Calculated properties

Within DFT (LDA), PdNiSi (P$\bar{6}$2m, #189) is found to have a near-Fermi-level density of states (DOS, window half-width ≈ 0.2 eV) of 0.233 states/eV per atom.
Within MACE-MPA-0 (machine-learned potential), CaCu5-type LaCo$_5$ (P6/mmm, #191) (+1.5% biaxial strain in the (0001) plane) is found to have an atomic volume of 14.8 Å3/atom. Measurements on unstrained LaCo5 (P6/mmm) find a volume of 14.96 Å³/atom (diffraction).
Within DFT (PBE), ZrOS (P2$_1$3, #198) is found to have a Hill-averaged shear modulus G$_H$ of 52.40 GPa, a Hill-averaged Young's modulus of 138.7 GPa, a C11 of 199.2 GPa, a C12 of 97.11 GPa and a C44 of 53.31 GPa.
Within DFT (PBE), Ti$_2$Pt$_2$SiGe (P$\bar{4}$m2, #115) is found to have an a-axis lattice constant of 4.200 angstrom, a lattice constant c of 11.89 angstrom, a calculated density of 9.285 g cm⁻³, a ⟨d$_{NN}$⟩ of 2.563 angstrom, a min. Pt–1NN distance of 2.541 angstrom and a d$_{max}$ from Pt to its first coordination shell of 2.604 angstrom.